Simulation summary

compound, space group, case, theory, bulk modulus [GPa], measured
Al2Ge3P8Zn3, "P-4, No. 81", -, DFT (r2SCAN), 86, -
Sb2SnTe4, "P2/m, No. 10", -, r2SCAN+rVV10, 38, "Sb2SnTe4 (R-3m): bulk modulus = 31.6 GPa (300 K, high-pressure powder XRD)"
NSnTi3, "Cmcm, No. 63", -, DFT (r2SCAN), 147, -
Al3O6Sc, "C2/m, No. 12", -, DFT (r2SCAN), 103, -
Gd3BiO3, C2/m, -, DFT (r2SCAN), 98, -
indium monoxide (InO), "I4/mmm, No. 139", -, DFT (r2SCAN), 96, -
PdRb2, "Fm-3m, No. 225", -, DFT (r2SCAN), 11, -
Na4NiRuO6, C2, -, r2SCAN+U, 99, -
B4CaW, "Pbam, No. 55", -, DFT (r2SCAN), 206, -
Mo2Ti, "P-3m1, No. 164", -, r2SCAN+rVV10, 213, -
Li3Ti4Pd2Pt2In3Sn, Cm, -, r2SCAN+rVV10, 131, -
Au5K3Pd, "P-3m1, No. 164", -, DFT (r2SCAN), 67, -
V3SiB6O12NI, I-4c2, -, r2SCAN+U, 162, -
NaS4Sc3, "R-3m, No. 166", -, DFT-PBEsol, 75, -
silicon monotelluride (SiTe), "R3m, No. 160", -, r2SCAN+rVV10, 42, -
CsCuS2Te2, "P212121, No. 19", -, DFT (r2SCAN), 14, -
AsCoIrSb5, "C2/m, No. 12", -, DFT (r2SCAN), 104, -
Ba2CuMoO6, "I4/mmm, No. 139", -, r2SCAN+U, 130, -
Al4Mg3N6, "P-3m1, No. 164", -, DFT (r2SCAN), 161, -
GeOsSi, "P4mm, No. 99", -, DFT-PBEsol, 177, -
Na2PdSn, "F-43m, No. 216", -, r2SCAN+rVV10, 52, -
FeISc, "F-43m, No. 216", non-spin-polarized, DFT (r2SCAN), 116, -
Mn2GaGe2N5, C222, -, DFT (r2SCAN), 175, -
Te9S, P3121, -, DFT (r2SCAN), 15, -